Calculations on La2SiO4I2 (P21/c) with r2SCAN+D4 yield a volume per atom of 22.6 Å³/atom.
Calculations on orthorhombic titanium tantalum hydride TiTaH$_3$ (Pmm2, #25) with DFT-PBEsol yield a volume per atom of 8.3 Å³/atom.
Calculations on trigonal lithium silver chromium oxide Li$_3$AgCr$_2$O$_8$ (P$\bar{3}$, #147) (NM calculation) with DFT (r2SCAN) yield a volume per atom of 11.4 Å³/atom.
Calculations on trigonal ZrCeN$_2$Se (P3m1, #156) with DFT (r2SCAN) yield a volume per atom of 17.0 Å³/atom.
Calculations on tetragonal lithium indium hydride LiInH$_4$ (I4$_1$/a, #88) with r2SCAN+rVV10 yield a volume per atom of 10.9 Å³/atom.
Calculations on monoclinic PbBrCl (P2$_1$/m, #11) with DFT (r2SCAN) yield a volume per atom of 31.6 Å³/atom.
Calculations on PtAg2Cl6 (P-31m) with r2SCAN+D4 yield a volume per atom of 22.0 Å³/atom.
With DFT (r2SCAN), we obtain for ZrPdP (Pnma) a volume per atom of 15.9 Å³/atom.
With r2SCAN+rVV10, we obtain for triclinic yttrium palladium bromide Y$_6$PdBr$_{10}$ (P$\bar{1}$, #2) a volume per atom of 30.8 Å³/atom.
With DFT (r2SCAN), we obtain for tetragonal ScGeS (P4/nmm, #129) a volume per atom of 18.2 Å³/atom.
Calculations on cubic thorium thallium carbide Th$_3$TlC (Pm$\bar{3}$m, #221) with DFT (r2SCAN) yield a volume per atom of 26.4 Å³/atom.
Calculations on cubic intermetallic TiMo (Fd$\bar{3}$m, #227) with DFT-PBE yield a volume per atom of 16.0 Å³/atom.
Calculations on trigonal platinum zirconium titanium sulfide Pt$_3$ZrTi$_2$S$_{12}$ (P$\bar{3}$1m, #162) with r2SCAN+rVV10 yield a volume per atom of 19.8 Å³/atom.
When ZrI2 (Pmn21) is measured, the volume is 31.73 Å³/atom (diffraction). Calculations on beta-ZrI$_2$ with r2SCAN+rVV10 yield a volume per atom of 32.2 Å³/atom.
Calculations on monoclinic sodium lead magnesium oxide Na$_2$PbMgO$_4$ (P2/m, #10) with DFT-PBEsol yield a volume per atom of 12.1 Å³/atom.
Calculations on rhombohedral thallium rhodium sulfide TlRhS$_2$ (R$\bar{3}$m, #166) with DFT (r2SCAN) yield a volume per atom of 20.3 Å³/atom.
Calculations on tetragonal zirconium titanium antimonide ZrTi$_2$Sb (P4$_2$/mmc, #131) with DFT (r2SCAN) yield a volume per atom of 19.4 Å³/atom.
Calculations on orthorhombic LuRb$_3$Ge$_3$O$_9$ (Pna2$_1$, #33) with DFT (r2SCAN) yield a volume per atom of 18.4 Å³/atom.
With r2SCAN+rVV10, we obtain for orthorhombic technetium rhodium antimonide TcRhSb$_2$ (Pmn2$_1$, #31) a volume per atom of 18.5 Å³/atom.
Calculations on cubic sodium magnesium cobalt hydride NaMgCoH$_6$ (F$\bar{4}$3m, #216) with DFT-PBEsol yield a volume per atom of 7.8 Å³/atom.
In the lab, CoP3 (Im-3) shows a volume of 14.33 Å³/atom (diffraction). Calculations on cubic cobalt phosphide CoP$_3$ (Im$\bar{3}$, #204) with hybrid DFT (HSE06) yield a volume per atom of 14.0 Å³/atom.
With r2SCANh, we obtain for AlB (P63/mmc) a volume per atom of 10.6 Å³/atom.
In the lab, KYS2 (R-3m) shows a volume of 25.54 Å³/atom (293 K, diffraction). With r2SCAN+rVV10, we obtain for KYS2 (R-3m) a volume per atom of 25.5 Å³/atom.
With DFT (r2SCAN), we obtain for tetragonal intermetallic LiGa$_2$ (P4/mmm, #123) a volume per atom of 16.4 Å³/atom.